Simulation summary

trigonal ordered ZrS₁.₅Te₀.₅ (space group P3m1); rVV10 (remark: without LO-TO splitting); highest-frequency Γ mode without LO–TO splitting 314 cm-1
InHCl (space group I4/mmm); LDA (remark: doubtful: it relaxed to a cell whose proportions differ from the given one's by over 8%; without LO-TO splitting); highest-frequency Γ mode without LO–TO splitting 3982 cm-1
tetragonal VGeO₄ (space group I4̄), uniaxial [001] strain of -3%, laterally clamped; HISS (remark: without LO-TO splitting); highest-frequency Γ mode without LO–TO splitting 1018 cm-1
orthorhombic Al₂GaZnIr₂Ti₃ (space group Amm2); SevenNet-l3i5 (machine-learned potential) (remark: without LO-TO splitting); highest-frequency Γ mode without LO–TO splitting 322 cm-1
In4NAs3 (space group Amm2); PET-MAD-S 1.6 (machine-learned potential) (remark: without LO-TO splitting); highest-frequency Γ mode without LO–TO splitting 444 cm-1
tetragonal Ta₂BaK₂O₇ (space group I4/mmm); PBEsol (remark: without LO-TO splitting); highest-frequency Γ mode without LO–TO splitting 801 cm-1
orthorhombic Ga₄NAs₃ (space group Amm2), same cell size and shape as Al₄NAs₃; PBEsol (remark: without LO-TO splitting); highest-frequency Γ mode without LO–TO splitting 491 cm-1
monoclinic SnCuYSe₂S (space group Cc); r2SCAN (remark: without LO-TO splitting); highest-frequency Γ mode without LO–TO splitting 270 cm-1
orthorhombic Ga₃BP₃As (space group Amm2); PET-OMat-S (machine-learned potential) (remark: without LO-TO splitting); highest-frequency Γ mode without LO–TO splitting 604 cm-1
WC-type NbN (space group P-6m2); r2SCAN (remark: without LO-TO splitting); highest-frequency Γ mode without LO–TO splitting 535 cm-1
SrNiSn2Si (space group I4mm); HSE12s (remark: without LO-TO splitting); highest-frequency Γ mode without LO–TO splitting 329 cm-1
tetragonal CoNiTa₄ (space group I422), uniaxially strained by +1.5% along [001]; PBEsol (remark: without LO-TO splitting); highest-frequency Γ mode without LO–TO splitting 322 cm-1
K2Li2TiTe4 (space group C222); r2SCAN (remark: without LO-TO splitting); highest-frequency Γ mode without LO–TO splitting 383 cm-1
rhombohedral NaIH₆ (space group R3̄m); vdW-DF-C09 (remark: without LO-TO splitting); highest-frequency Γ mode without LO–TO splitting 1533 cm-1
AgInSe2 (space group R-3m); PET-OMAD-S (machine-learned potential) (remark: without LO-TO splitting); highest-frequency Γ mode without LO–TO splitting 158 cm-1; vs lab value: AgInSe2 (I-42d): highest zone-centre phonon = 219 cm⁻¹ (single crystal, polarised far-infrared reflectivity at room temperature)
PH4Br (space group P4/nmm), +4.5% shear strain between [100] and [001]; LDA (remark: without LO-TO splitting); highest-frequency Γ mode without LO–TO splitting 2303 cm-1
Zr2AuCu (space group P4/mmm); PBEsol (remark: without LO-TO splitting); highest-frequency Γ mode without LO–TO splitting 211 cm-1
tetragonal InSr₂ (space group I4/mmm); optB88-vdW (remark: without LO-TO splitting); highest-frequency Γ mode without LO–TO splitting 107 cm-1
rhombohedral ordered In₀.₂Ga₀.₈Sb (space group R3m), +1.2% biaxial strain parallel to (0001); r2SCAN (remark: without LO-TO splitting); highest-frequency Γ mode without LO–TO splitting 218 cm-1
Ca4Mg2BiAsSb2 (space group Pm); PET-MAD-S 1.6 (machine-learned potential) (remark: without LO-TO splitting); highest-frequency Γ mode without LO–TO splitting 299 cm-1
Y2Rh3Si (space group R-3m); PET-OMat-S (machine-learned potential) (remark: without LO-TO splitting); highest-frequency Γ mode without LO–TO splitting 321 cm-1
Sn4PbSi3 (space group R3m); LDA (remark: without LO-TO splitting); highest-frequency Γ mode without LO–TO splitting 447 cm-1
CuSi2P3 (space group Imm2), at 6 GPa; r2SCAN (remark: without LO-TO splitting); highest-frequency Γ mode without LO–TO splitting 561 cm-1
rock salt titanium(III) nitride (space group Fm3̄m); LDA (remark: without LO-TO splitting); highest-frequency Γ mode without LO–TO splitting 553 cm-1